First-principles data

* orthorhombic KBiTi2O6 (Amm2, orthorhombic): SevenNet-l3i5 (machine-learned potential) V/N 13 Å³ per atom
* rhombohedral ZrAgTeSe (R3m, rhombohedral), at 8 GPa: PBEsol V/N 21 Å³ per atom
* orthorhombic Sc2YN3 (Immm, orthorhombic): r2SCAN V/N 13 Å³ per atom
* rhombohedral ScAlO3 (R3c, rhombohedral), +3% biaxial strain in the (0001) plane: rigid-ion Morse (force field) V/N 10 Å³ per atom; vs measured: unstrained ScAlO3 (Pnma): volume = 9.30 Å³/atom (diffraction)
* orthorhombic TiV2NbO8 (Pmmm, orthorhombic), at 5 GPa: SevenNet-0 (machine-learned potential) V/N 11 Å³ per atom
* orthorhombic Ga2Al2P3As (Amm2, orthorhombic), -2.4% uniaxial strain along [010]: LDA V/N 20 Å³ per atom
* trigonal CsTlSnF6 (P3m1, trigonal): PBE V/N 22 Å³ per atom
* monoclinic IrPt4Al7 (P2/m, monoclinic), at 16 GPa: PBE V/N 16 Å³ per atom
* hexagonal close-packed La, -0.8% biaxial strain in the (0001) plane: PET-OMat-S (machine-learned potential) V/N 37 Å³ per atom; vs measured: unstrained La (Fm-3m): volume = 37.30 Å³/atom (diffraction)
* Cd2SeTe (P-4m2): Stillinger-Weber (force field) V/N 31 Å³ per atom
* monoclinic Hf3ZrS7Se (Cm, monoclinic), -2.4% uniaxial strain along [010]: PBE+D3(BJ) V/N 22 Å³ per atom
* tetragonal Nb2Ti3N5 (I4/mmm, tetragonal), +3% uniaxial strain along [100]: PET-OMat-S (machine-learned potential) V/N 10 Å³ per atom
* graphite (C) (P63/mmc): r2SCAN+rVV10 V/N 9 Å³ per atom; vs measured: volume = 8.82 Å³/atom (diffraction)
* tetragonal Ta3NbRu4 (I4/mmm, tetragonal), +2.4% uniaxial strain along [001]: MACE-MPA-0 (machine-learned potential) V/N 16 Å³ per atom
* orthorhombic Sn2SSe (Pmm2, orthorhombic): PBE V/N 27 Å³ per atom
* CuCo2AlO4 (C2/m): PET-OMAD-S (machine-learned potential) V/N 10 Å³ per atom
* hexagonal WCr3N4 (P-6m2, hexagonal): SevenNet-0 (machine-learned potential) V/N 9 Å³ per atom
* orthorhombic SiSn (I212121, orthorhombic): r2SCAN V/N 27 Å³ per atom
* orthorhombic RhPtPb4 (Cmme, orthorhombic), +2% uniaxial strain along [100]: PBE V/N 24 Å³ per atom
* L12 Pt3Sn, at 2 GPa: PET-OMat-S (machine-learned potential) V/N 17 Å³ per atom; vs measured: Pt3Sn (Pm-3m) at ambient pressure: volume = 16.00 Å³/atom (diffraction)
* tetragonal LiTaO3 (P4/mbm, tetragonal): r2SCAN V/N 11 Å³ per atom; vs measured: LiTaO3 (R3c): volume = 10.57 Å³/atom (293 K, diffraction)
* trigonal Hf2ZrC2N (P3m1, trigonal), +2.4% biaxial strain in the (0001) plane: PBE V/N 13 Å³ per atom
* 9R-BaMnO3: PBEsol (remark: not the ground state) V/N 13 Å³ per atom; vs measured: volume = 12.93 Å³/atom (diffraction)
* orthorhombic CdZnO2 (Pmc21, orthorhombic), +1% uniaxial strain along [100]: PET-OMat-S (machine-learned potential) V/N 15 Å³ per atom